NaCsI₂ [P3̄m1, #164] by MACE-MPA-0 (machine-learned potential) -> elastic constant C44 6.11 GPa, Poisson's ratio (Hill average) 0.296, longitudinal speed of sound in a polycrystal 2.202 km/s, transverse speed of sound in a polycrystal 1.186 km/s, elastic Debye temperature 109.8 K
Si9Ge3N16 [P1], -1% biaxial strain in the (100) plane by DFT (r2SCAN) -> lowest optical phonon at the zone centre (negative if imaginary) 158.0 cm⁻¹, mean electronic relative permittivity 4.177, long-wavelength refractive index (mean over directions) 2.044
Zn₄P₂S [P4/mmm, #123], lattice fixed to that of Zn₄As₂S by DFT (PBE) -> mean distance to the nearest neighbour 2.574 Å, mean distance from the P site to its 6 nearest neighbours 2.590 Å
Si4GeC3 [P-43m], -3% biaxial strain in the (110) plane, other dimensions held by DFT (PBE) -> density of states within about 0.2 eV of the Fermi level 0.128 states/eV per atom, mean in-plane stress, positive in tension -13.04 GPa
AlInSc₂N₄ [P4/mmm, #123] by PET-OMat-S+D3(BJ) (machine-learned potential) -> volume 11 Å³ per atom
zinc-blende ZnS by PET-OMat-S (machine-learned potential) (remark: without LO-TO splitting) -> top optical phonon 260 cm⁻¹ [lab value: highest zone-centre phonon = 278 cm⁻¹ (at 16 K, by Raman scattering)]
HfTiAs2Br2, sheet, +1% biaxial strain in its plane by hybrid DFT (HSE06) (remark: doubtful) -> ionization potential 5.7 eV
GaIn₂As₃ [Imm2, #44] by PET-MAD-S 1.6 (machine-learned potential) (remark: without LO-TO splitting) -> top optical phonon 241 cm⁻¹
Ag₂H₂PCl [Amm2, #38] by PBE+D3(BJ) -> density of states within about 0.2 eV of the Fermi level 0.069 states/eV per atom
Cd₃SeTe₂ [P3m1, #156], uniaxial [11̄00] strain of +1% by DFT (PBE) (remark: doubtful: the gap is so narrow that the bands may be inverted) -> hole mass (harmonic mean over directions) 0.103 m_e
SiGe [R3̄m, #166], +3% (101̄0) biaxial strain by PET-OMat-S (machine-learned potential) (remark: without LO-TO splitting) -> top optical phonon 458 cm⁻¹ [lab value: Si0.5Ge0.5 (diamond-type random alloy, Fd-3m): highest zone-centre phonon = 490 cm⁻¹ (film, 300 K, Raman scattering)]
NbSnHfS₆ [P3m1, #156] by DFT (LDA) (remark: doubtful: it includes the strain energy of another functional's geometry) -> energy of formation -1.1 eV per atom
Mn₃OF₅ [P1̄, #2] by DFT (PBE) (remark: not the ground state) -> net moment 1.6 μB per atom
SrAg₄Se₂I₂ [P4/mmm, #123] by PET-OMat-S (machine-learned potential) (remark: without LO-TO splitting) -> top optical phonon 183 cm⁻¹
Ti₂SrBaO₆ [Fm3̄m, #225], uniaxial [111] strain of -3% by CHGNet 0.3.0 (machine-learned potential) -> volume 13 Å³ per atom
Mo₄Ti₃ZrSi₈ [C2, #5], uniaxial [100] strain of -1.5% by DFT (PBEsol) -> lattice constant a 5.823 Å, lattice constant b 10.34 Å, lattice constant c 8.441 Å, density 5.873 g/cm³, mean distance to the nearest neighbour 2.564 Å, shortest distance from Mo to its first shell of neighbours 2.533 Å
GaB3N4 [C2/m] by rev-vdW-DF2 -> volume 10 Å³ per atom
InKS₂ [R3̄m, #166], lattice fixed to that of AgInS₂ by DFT (r2SCAN) -> mean distance to the nearest neighbour 2.647 Å, mean distance from the K site to its 6 nearest neighbours 2.867 Å
In₃PAsSb [Cm, #8], +2.4% (100) biaxial strain by PW91 -> calculated band gap 0.0 eV
PbCsCl₂Br [P4/mmm, #123], uniaxial [100] strain of -2% by DFT (LDA) -> calculated band gap 1.3 eV [lab value: unstrained PbCsCl2Br (alloy, Pnma): band gap = 2.88 eV]
CuAu-ordered AlGaN2 [P-4m2] by PBE0 -> calculated smallest direct gap 4.677 eV
W5MoN6 [P-6m2], +1% biaxial strain in the (0001) plane by PET-OMat-S (machine-learned potential) -> volume 10 Å³ per atom
SiGe9 [R3m] by MACE-MPA-0 (machine-learned potential) (remark: without LO-TO splitting) -> top optical phonon 345 cm⁻¹
ZnHgSe₂ [P6₃mc, #186] by PET-MAD-S 1.6 (machine-learned potential) -> volume 26 Å³ per atom
Ga₆PAs₅ [Cm, #8] by MACE-MPA-0+D3(BJ) (machine-learned potential) -> volume 22 Å³ per atom
HgPbS₂ [P6̄m2, #187] by rev-vdW-DF2 -> volume 33 Å³ per atom
AgTe₃ [Im3̄m, #229] by DFT (LDA) (remark: doubtful) -> density of states within about 0.2 eV of the Fermi level 0.383 states/eV per atom, mean Fermi velocity 8.461 10⁵ m/s
GaN5O14 [I-4] by r2SCAN+D3(BJ) -> lattice constant a 9.187 Å, lattice constant c 5.750 Å, density 2.489 g/cm³, mean distance to the nearest neighbour 1.266 Å, shortest distance from O to its first shell of neighbours 1.132 Å, longest distance from O to its first shell of neighbours 1.343 Å [lab value: a = 9.277, c = 6.115 Å (single crystal, 298 K, single-crystal X-ray diffraction)]
InB₅N₆ [Cm, #8] by rev-vdW-DF2 -> mean electron mass 0.63 electron masses
SrCaCo2O5 [Pmmm], -0.8% biaxial strain in the (001) plane by DFT (PBEsol) -> density of states within about 0.2 eV of the Fermi level 0.628 states/eV per atom, spin polarisation near the Fermi level -86.79 %, largest spin moment on one atom 2.007 μB, energy relative to the unstrained cell 1.396 meV/atom, mean in-plane stress, positive in tension -2.417 GPa
ZrHfGe₂O₈ [I4̄, #82], -1.5% (001) biaxial strain by HSE06@PBE -> calculated smallest direct gap 6.271 eV
SnSi3O8 [C2] by SevenNet-0 (machine-learned potential) -> bulk modulus 12 GPa